Simulation summary

crystal & symmetry & system & lab value & method & volume [A^3/atom] \\
\hline
ordered Ba0.5Sr0.5P2O6 & P2/m & - & - & DFT-PBEsol & 11.4 \\
B2 ZrRu & Pm-3m & at a pressure of 5 GPa & ZrRu (Pm-3m) at ambient pressure: volume = 17.21 Å³/atom (diffraction) & RPBE & 17.3 \\